- In2GaAlSb4 (No. 8), +4.5% biaxial strain in the (001) plane: DFT-LDA strain energy Es 31.26 meV/atom, average in-plane normal stress (+ tensile, − compressive) 3.453 GPa
- GeSi3O8 (No. 5): PBEsol+D3 CBM effective mass 0.68 m_0
- Al3GaAs4 (No. 215): PW91 theoretical direct band gap 1.306 eV; vs experimental value: Ga0.25Al0.75As (alloy, F-43m): smallest direct gap = 2.42 eV (300 K, Schottky barrier photoresponse)
- NaLiCl2 (No. 123): DFT-LDA formation enthalpy -1.97 eV/atom
- lonsdaleite Ge, +3% shear strain between [1-100] and [0001]: Tersoff (force field) strain energy Es 3.394 meV/atom, shear stress τ 1.595 GPa
- SiCO4 (No. 3), -3.6% biaxial strain in the (010) plane: HSE06@PBE theoretical band-gap energy 8.84 eV
- NiZnN2Cl2 (No. 38), at 6 GPa: r2SCAN+rVV10 (remark: doubtful: the average over energy may be far from the value at the Fermi level itself, and can even change the other way) density of states N(E) averaged over approximately EF ± 0.2 eV 0.373 states/eV per atom
- Ta5SbAs3 (No. 8): GGA-PBEsol a-axis length 13.97 Å, lattice constant b 3.405 Å, cell length c 9.717 Å, mass density 12.45 g/cm^3, average nearest-neighbor distance 2.655 Å, angle between the a and c axes of the conventional cell 133.8 deg
- Pb2SSe (No. 12), +3% biaxial strain in the (001) plane, other dimensions held: GGA-PBEsol (remark: doubtful: the gap is so narrow that the bands may be inverted) CBM effective mass 0.13 m_0
- WC-type NbN (No. 187), at 10 GPa: GGA-PBE cell volume per atom 10.6 Å³ per atom; vs experimental value: NbN (P-6m2) at ambient pressure: volume = 10.44 Å³/atom (diffraction)
- BaCaZr2O6 (P4/mmm), at 12 GPa: PET-OMat-S (machine-learned potential) cell volume per atom 13.7 Å³ per atom
- TiNbCu4Al2 (No. 25): r2SCAN+rVV10 (remark: doubtful: it includes the strain energy of another functional's geometry) formation enthalpy -0.14 eV/atom
- Nb: r²SCAN density of states N(E) averaged over approximately EF ± 0.2 eV 1.389 states/eV per atom, mean Fermi speed 6.081 10⁵ m/s
- RbOH (No. 63): optB86b-vdW CBM effective mass 0.44 m_0
- Sr3Ti2SnO9 (No. 123): r²SCAN a-axis length 3.972 Å, cell length c 11.88 Å, mass density 5.507 g/cm^3, average nearest-neighbor distance 2.125 Å
- Cd2HgF6 (No. 164): WC formation enthalpy -1.90 eV/atom
- La2FeTiS6 (No. 225): GGA-PBEsol formation enthalpy -1.43 eV/atom
- B3NPAs (P3m1): PET-OMAD-S (machine-learned potential) G_VRH 111.8 GPa, aggregate Young's modulus Y (VRH) 277.1 GPa, elastic stiffness constant C11 287.0 GPa, elastic stiffness constant C12 130.3 GPa, elastic stiffness constant C13 76.27 GPa, elastic stiffness constant C33 466.2 GPa
- Cr4MnSi3 (I4/mcm): GGA-PBE cell volume per atom 12.2 Å³ per atom
- MoSeTe (P-6m2): PBE+D3(BJ) (remark: doubtful) CBM effective mass 0.71 m_0
- Cd2TiSnO6 (No. 146): GGA-PBEsol formation enthalpy -1.92 eV/atom
- Li4NbO4 (No. 87), +1.5% uniaxial strain along [100], other dimensions held: GGA-PBE density of states N(E) averaged over approximately EF ± 0.2 eV 0.032 states/eV per atom, strain energy Es 0.812 meV/atom, axial stress under uniaxial loading (tensile positive) 1.746 GPa
- HgCdSe2 (No. 156), on the lattice of HgZnSe2: PBE+D3 wavenumber of the lowest-lying optical phonon at the Brillouin zone centre (negative if imaginary) -26.16 1/cm
- WMoS4 (No. 6): PBE+D3(BJ) harmonic average of the effective mass of holes over crystal directions 0.668 m_0